Simulation summary

Crystal & Symmetry & System & Theory & Average volume per atom [Å3/atom] & lab value \\
\hline
Nb3Hf3C4 & No. 156 & - & MACE-MPA-0 (machine-learned potential) & 14.3 & - \\
In6N5P & Cm & - & PBEsol+D3 & 16.9 & - \\
α-PbO2-type SnO2 & - & -1% (010) biaxial strain & rigid-ion Morse (force field) & 11.7 & unstrained SnO2 (P42/mnm): volume = 11.97 Å³/atom (diffraction) \\
Pt4Ni2Ge3 & Amm2 & - & GGA-PBEsol & 14.3 & - \\
InSb-I & - & - & optB86b-vdW & 35.6 & volume = 33.98 Å³/atom (diffraction) \\
HfMoC & P3m1 & - & revPBE & 14.4 & - \\
PtNi2Fe & No. 47 & - & EAM (force field) & 11.5 & - \\
GaAl2As2Sb & P3m1 & - & GGA-PBE & 25.8 & - \\
ScSb & No. 194 & - & GGA-PBE & 31.7 & ScSb (Fm-3m): volume = 25.14 Å³/atom (diffraction) \\
NbZr2HfO8 & No. 115 & - & SevenNet-0 (machine-learned potential) & 11.4 & - \\
ordered In0.8Ga0.2P0.2As0.8 & No. 107 & -4.5% uniaxial deformation along [100] & PET-OMat-S (machine-learned potential) & 22.6 & - \\
24R-SiC & R3m & - & PET-MAD-S 1.6 (machine-learned potential) & 10.4 & volume = 10.37 Å³/atom (24-layer polytype, diffraction) \\
ZrRbCsF6 & No. 156 & - & PET-MAD-S 1.6 (machine-learned potential) & 18.5 & - \\
Cd2MgP2 & No. 164 & at 6 GPa & PET-OMat-S (machine-learned potential) & 19.3 & - \\
3R β-In2Se3 & - & - & optB88-vdW & 26.7 & volume = 27.85 Å³/atom (diffraction) \\
Zr2AlLuO7 & No. 74 & - & MACE-MPA-0 (machine-learned potential) & 12.4 & - \\